DFT results

CaGa2Bi2O7 [R32, #155] / HISS / calculated band gap: 4.91 eV
famatinite Cu3SbS4 [I-42m] / hybrid DFT (HSE06) (remark: doubtful) / calculated band gap: 0.82 eV; vs measured: band gap = 0.74 eV (famatinite, 298 K)
BaS3 [P-421m, #113] / PET-OMat-S (machine-learned potential) / volume: 25.8 Å³/atom; vs measured: BaS3 (P21212): volume = 24.16 Å³/atom (diffraction)
Mg2Sc2Zn [I4/mmm] / DFT (r2SCAN) / lattice constant a: 3.194 Å / lattice constant c: 20.82 Å / density: 3.188 g/cm³ / mean distance to the nearest neighbour: 2.988 Å / mean distance from Zn to its 8 nearest neighbours: 2.878 Å
half-Heusler YNiSb / PET-OMat-S (machine-learned potential) / mean lattice thermal conductivity at 300 K: 8.082 W/(m K) / mean lattice thermal conductivity at 300 K with a single isotope of each element: 8.304 W/(m K); vs measured: thermal conductivity = 2.3 W/(m K) (300 K, lattice part)
PtPdCo2Ni2 [Imm2, #44] / AM05 / volume: 11.9 Å³/atom
HfTaNi4Si4 [Cmmm, #65], at 15 gigapascals / PET-OMAD-S (machine-learned potential) / volume: 12.0 Å³/atom
Mg3TiAg4 [P4/mmm] / DFT (PBEsol) (remark: without LO-TO splitting) / highest zone-center phonon frequency: 262 cm-1